Calculated properties

Calculations on KRhTe2 [P-3m1] with r2SCAN+rVV10 yield a calculated band gap Eg of 0.67 eV.

With HISS+SOC, we obtain for Cu1 Pd1 Zr1 [I4mm] a calculated band gap Eg of 0.00 eV.

With HSE06, we obtain for Cd1 Mg2 O4 Zn1 [R-3m] (at 5 GPa) a calculated band gap Eg of 3.57 eV.

Calculations on Ca1 O6 Pd2 Ra1 [P3m1] with HSE06 yield a calculated band gap Eg of 3.27 eV.

With WC, we obtain for Cu2 Ga1 In1 S2 Se2 [Fmm2] (remark: doubtful: the gap is so narrow that the bands may be crossed or inverted) a calculated band gap Eg of 0.04 eV. Experiment gives Cu2 Ga1 In1 S2 Se2 (alloy, I-42d) a band gap of 1.56 eV (nanostructure, 295 K, optical absorption).

With GLLB-SC, we obtain for Hg1 S1 Se3 Zn3 [Cm] a calculated band gap Eg of 1.31 eV.

With HSE06+D3(BJ), we obtain for Ag1 H1 Se1 [Aem2] (remark: doubtful: it relaxed to a cell whose proportions differ from the given one's by over 8%) a calculated band gap Eg of 1.82 eV.

With r2SCAN0, we obtain for As2 Ba2 O1 Sr2 [I4/mmm] a calculated band gap Eg of 2.12 eV.

With r2SCAN+rVV10, we obtain for MoP2 (molybdenum diphosphide) [Cmc21] a calculated band gap Eg of 0.00 eV. In experiments on MoP2 (Cmc21), the band gap is 0 eV (orthorhombic Cmc21, metallic, no gap).

Calculations on Ca3 F2 Sn1 [Cmcm] (under biaxial strain of +0.8% in the (001) plane) with PBE0+SOC yield a calculated band gap Eg of 2.07 eV.

Calculations on Cs1 F7 Lu1 Sc1 [Amm2] with DD-RSH-CAM yield a calculated band gap Eg of 12.63 eV.

Calculations on Ti2 W7 [P-3m1] with r2SCAN yield a calculated band gap Eg of 0.00 eV.

Calculations on GdVO4 (gadolinium vanadate) [P4/nbm] with HSE06 yield a calculated band gap Eg of 3.84 eV.

With ωB97X, we obtain for Se4 Sn1 Ti1 [P2221] (at the lattice parameters of TiSnS4) a calculated band gap Eg of 5.93 eV.

With HISS, we obtain for ordered ZrIn0.5Ga0.5 [P4/mmm] a calculated band gap Eg of 0.00 eV.

Calculations on Cu3 La6 Ni1 [Amm2] (+0.5% uniaxial strain parallel to [010]) with HSE06 yield a calculated band gap Eg of 0.00 eV.

With mBEEF, we obtain for PbSbNO2 [Ima2] a calculated band gap Eg of 0.29 eV.

With evGW@r2SCAN, we obtain for Ga2Hf2O7 [C2/m] a calculated band gap Eg of 5.05 eV.

Calculations on Pb1 S1 Se1 Sn1 [R3m] ((0001) plane strained biaxially by +2.4%, remaining dimensions unchanged) with r2SCAN (remark: doubtful: the cells may differ in a second way, such as a distortion that only some of them made, so their differences needn't come from the stated change) yield a calculated band gap Eg of 0.51 eV.

With r2SCAN0, we obtain for AuCuAl2Se4 [I-4] (+2.25% shear strain between [100] and [001]) a calculated band gap Eg of 2.66 eV.

Calculations on SrAl4O7 (strontium dialuminate) [C2/c] (under biaxial strain of -1% in the (001) plane) with CAM-B3LYP yield a calculated band gap Eg of 8.96 eV. Experiment gives SrAl4O7 (C2/c) an optical gap of 5.11 eV (powder, doped with 15% Dy3+, combustion synthesis, UV absorption).

Calculations on Ta3VO10 [P1] with r2SCAN yield a calculated band gap Eg of 2.35 eV.

With LDA, we obtain for As1 P1 Si1 Zn1 [I212121] a calculated band gap Eg of 1.11 eV.

Calculations on Al1 B3 Ga1 N5 [R3m] (under biaxial strain of +1.5% in the (0001) plane) with r2SCAN+D4 yield a calculated band gap Eg of 3.29 eV.